Computed values

formula	symmetry	case	theory	remark	result	measured
tetragonal Zr<sub>2</sub>InAl	P4/mmm	-1% (100) biaxial strain	HISS	-	mean atomic volume 20.2 Å^3/atom	-
Sr2CuO3	Immm	+2% biaxial strain in the (010) plane	PET-OMAD-S (machine-learned potential)	-	lowest optical-branch frequency at the BZ center (negative for an imaginary mode) 111.9 cm⁻¹	-
orthorhombic MgCd<sub>3</sub>Se<sub>2</sub>Te<sub>2</sub>	Cmm2	-	revPBE0	-	theoretical minimum direct band gap 2.452 eV	-
monoclinic BiSBr	P2<sub>1</sub>/m	+1.6% biaxial strain in (100), no Poisson relaxation	rVV10	without LO-TO splitting	ω<sub>max</sub>(Γ) 242 cm⁻¹	unstrained BiSBr (Pnma): highest zone-centre phonon 286.7 cm⁻¹ (Raman spectroscopy)
orthorhombic MgZnGeO<sub>4</sub>	Imma	-	DFT (PBEsol)	-	ΔE<sub>f</sub> -2.02 eV atom⁻¹	-
orthorhombic AuC<sub>2</sub>N<sub>3</sub>	Cmcm	-	HSE06+D3	-	lowest optical-branch frequency at the BZ center (negative for an imaginary mode) 11.29 cm⁻¹	-
CoFeO3	R3c	-	hybrid DFT (HSE06)	-	largest single-site spin moment (m<sub>max</sub>) 4.074 Bohr magnetons	-
tetragonal Mo<sub>2</sub>RuNi	P4/mmm	-	r2SCAN+rVV10	-	average DOS within approximately ±0.2 eV of the Fermi level 0.581 states/eV per atom; average Fermi velocity 5.298 10⁵ m/s; direction-averaged Drude plasma frequency 6.499 eV; ab-plane unscreened plasma frequency 6.467 eV; Drude plasma frequency for light polarized along c 6.562 eV; ρ × λ (directional average) 7.422 10⁻¹⁶ Ω m²	-
tetragonal Zr<sub>2</sub>AgAl	P4/mmm	uniaxially strained by +1% along [110]	DFT (PBEsol)	-	mean atomic volume 18.9 Å^3/atom	-
monoclinic Cu<sub>2</sub>HgSiSeS<sub>2</sub>Te	Cm	uniaxially strained by -1% along [100]	hybrid DFT (HSE06)	-	theoretical minimum direct band gap 1.268 eV; ΔE vs. the undeformed cell 0.678 meV atom⁻¹; uniaxial stress σ (positive in tension) -0.985 GPa	-
CrMo2Ir6Zn3	Cmmm	-	DFT (PBEsol)	-	polycrystalline longitudinal elastic wave velocity v<sub>l</sub> 5.274 km/s; aggregate shear-wave velocity V<sub>S</sub> 2.889 km/s; Debye temperature (elastic) 400.1 K	-
tetragonal LaTi<sub>2</sub>SnC	P4/mmm	-	SCAN+rVV10	-	ΔE<sub>f</sub> -0.39 eV atom⁻¹	-
Sr2YAgF8	I4/mmm	-	DFT (r2SCAN)	-	theoretical energy band gap 3.84 eV	-
tetragonal BaAg<sub>2</sub>Br<sub>8</sub>	I422	-	DFT (r2SCAN)	doubtful: it relaxed to a cell whose proportions differ from the given one's by over 8%; without LO-TO splitting	ω<sub>max</sub>(Γ) 244 cm⁻¹	-
Co3IrGeSi3	R3	-	PBEsol+DMFT	-	theoretical energy band gap 0.00 eV	-
monoclinic La<sub>2</sub>Pd<sub>4</sub>PtAu<sub>3</sub>Ag<sub>2</sub>	Pm	-	DFT (PBEsol)	-	ΔE<sub>f</sub> -0.60 eV atom⁻¹	-